{"formula": "LaScNb2O8", "sg": "C2, No. 5", "xc": "MACE-MPA-0+D3(BJ) (machine-learned potential)", "lowest optical phonon frequency at Γ (imaginary shown as negative) [cm^-1]": 115.9}
{"formula": "Cu4CoPtNi2", "sg": "P4/mmm, No. 123", "xc": "MACE-MPA-0 (machine-learned potential)", "lowest optical phonon frequency at Γ (imaginary shown as negative) [cm^-1]": 99.28}
{"formula": "FeSi-type ruthenium monosilicide", "case": "-1.5% (001) biaxial strain", "xc": "PBEsol", "lowest optical phonon frequency at Γ (imaginary shown as negative) [cm^-1]": 164.2}
{"formula": "Th3Al2", "sg": "P4/mbm, No. 127", "case": "-1.5% (001) biaxial strain", "xc": "r2SCAN", "lowest optical phonon frequency at Γ (imaginary shown as negative) [cm^-1]": 39.13}
{"formula": "c-boron nitride", "case": "+2.4% strain along [110], no Poisson relaxation", "xc": "non-SCC DFTB (tight binding)", "lowest optical phonon frequency at Γ (imaginary shown as negative) [cm^-1]": 771.2}
{"formula": "ordered AgGa0.5Al0.5S2", "sg": "I-4, No. 82", "case": "+2.4% (001) biaxial strain", "xc": "PET-OMAD-S (machine-learned potential)", "lowest optical phonon frequency at Γ (imaginary shown as negative) [cm^-1]": 35.70}
{"formula": "SnGeO4", "sg": "Cmmm", "xc": "r2SCAN", "lowest optical phonon frequency at Γ (imaginary shown as negative) [cm^-1]": 133.2}
{"formula": "ordered Sn0.5Si0.5C", "sg": "R3m, No. 160", "xc": "PBE", "lowest optical phonon frequency at Γ (imaginary shown as negative) [cm^-1]": 117.7}
{"formula": "beta-silicon nitride", "case": "uniaxial strain ∥ [0001]: +1%", "expt.": "Si3N4 (β, P63/m): refractive index 2.05 (at 589 nm, least principal value, depends strongly on additives or impurities); unstrained Si3N4 (P63/m): electronic permittivity 4", "xc": "PBE", "lowest optical phonon frequency at Γ (imaginary shown as negative) [cm^-1]": 174.7, "mean electronic dielectric constant ε_∞": 4.280, "orientationally averaged refractive index in the long-wavelength limit": 2.069, "linear birefringence (e-ray index minus o-ray index)": 0.029}
{"formula": "wurtzite H4NF", "case": "+0.5% (0001) biaxial strain", "expt.": "unstrained H4NF (solid, P63mc): refractive index 1.315 (at 589 nm, hexagonal)", "xc": "r2SCAN", "lowest optical phonon frequency at Γ (imaginary shown as negative) [cm^-1]": 56.56, "mean electronic dielectric constant ε_∞": 1.739, "orientationally averaged refractive index in the long-wavelength limit": 1.319, "linear birefringence (e-ray index minus o-ray index)": 0.001}
{"formula": "NaSb3O9", "sg": "P6/mmm, No. 191", "xc": "PBEsol", "lowest optical phonon frequency at Γ (imaginary shown as negative) [cm^-1]": -45.41}
{"formula": "ordered GaAs0.75P0.25", "sg": "P-43m, No. 215", "case": "in the unit cell of In4As3P", "xc": "GFN1-xTB (tight binding)", "lowest optical phonon frequency at Γ (imaginary shown as negative) [cm^-1]": 75.16}
{"formula": "chromium disilicide", "sg": "P6422, No. 181", "xc": "TPSS", "lowest optical phonon frequency at Γ (imaginary shown as negative) [cm^-1]": 205.7}
{"formula": "AgSn", "sg": "P-6m2, No. 187", "case": "in the unit cell of AgAl", "xc": "MACE-MPA-0 (machine-learned potential)", "lowest optical phonon frequency at Γ (imaginary shown as negative) [cm^-1]": 98.16}
{"formula": "rutile germanium dioxide", "case": "+0.8% (001) biaxial strain", "xc": "PBE", "lowest optical phonon frequency at Γ (imaginary shown as negative) [cm^-1]": 153.8}
{"formula": "4H-zinc sulfide", "sg": "P63mc, No. 186", "case": "[11-20], [1-100] shear strain component = +3%", "expt.": "unstrained ZnS (zincblende, F-43m): electronic permittivity 5.14", "xc": "PBEsol", "lowest optical phonon frequency at Γ (imaginary shown as negative) [cm^-1]": 54.48, "mean electronic dielectric constant ε_∞": 6.068}
{"formula": "alpha-germanium telluride", "sg": "R3m, No. 160", "case": "-1% (0001) biaxial strain", "xc": "PBEsol", "lowest optical phonon frequency at Γ (imaginary shown as negative) [cm^-1]": 85.03}
{"formula": "monoclinic nickel diphosphide", "xc": "PBEsol", "lowest optical phonon frequency at Γ (imaginary shown as negative) [cm^-1]": 98.08}
{"formula": "ZrPtS4", "sg": "P2/m", "case": "+2% uniaxial strain along [001]", "xc": "PBE+D3(BJ)", "lowest optical phonon frequency at Γ (imaginary shown as negative) [cm^-1]": -121.3}
{"formula": "In2GaPSb2", "sg": "C2/m, No. 12", "xc": "PET-MAD-S 1.6 (machine-learned potential)", "lowest optical phonon frequency at Γ (imaginary shown as negative) [cm^-1]": -162.3}
{"formula": "Cd2SSe", "sg": "P-6m2", "case": "+1.2% biaxial strain in the (0001) plane", "xc": "PBEsol", "lowest optical phonon frequency at Γ (imaginary shown as negative) [cm^-1]": 55.57}
{"formula": "ordered SnPb2Se1.5Te1.5", "sg": "Cm, No. 8", "xc": "MACE-MPA-0 (machine-learned potential)", "lowest optical phonon frequency at Γ (imaginary shown as negative) [cm^-1]": 33.86}
{"formula": "ordered In0.5Ga0.5N", "sg": "R-3m, No. 166", "xc": "r2SCAN+D3(BJ)", "lowest optical phonon frequency at Γ (imaginary shown as negative) [cm^-1]": 131.7}
{"formula": "ScCu2InO4", "sg": "P-3m1, No. 164", "case": "+1% (0001) biaxial strain", "xc": "PBEsol", "lowest optical phonon frequency at Γ (imaginary shown as negative) [cm^-1]": 42.92}